Q: What does TM give for AgSO4 in P-1, triclinic (+3% biaxial strain parallel to (010))?
A: The computed band-gap energy is 0.00 eV.

Measurements on CuCN2 (Cmcm) find a volume of 10.86 Å³/atom (diffraction).
Task: estimate the HSE06 hybrid DFT result for CuCN2 in Cmcm, orthorhombic (remark: doubtful: it relaxed to a cell whose proportions differ from the given one's by over 8%).
Answer: volume per atom 10.5 Å³ per atom

Task: estimate the GGA-PBEsol result for GaIn2PSb2 in P3m1, trigonal.
Answer: volume per atom 29.4 Å³ per atom

Q: What does r2SCAN meta-GGA give for Mg6AlSn in Amm2?
A: The electron-phonon coupling constant λ is 0.408 and the mean free path l_e of conduction electrons at room temperature is 11.75 nm.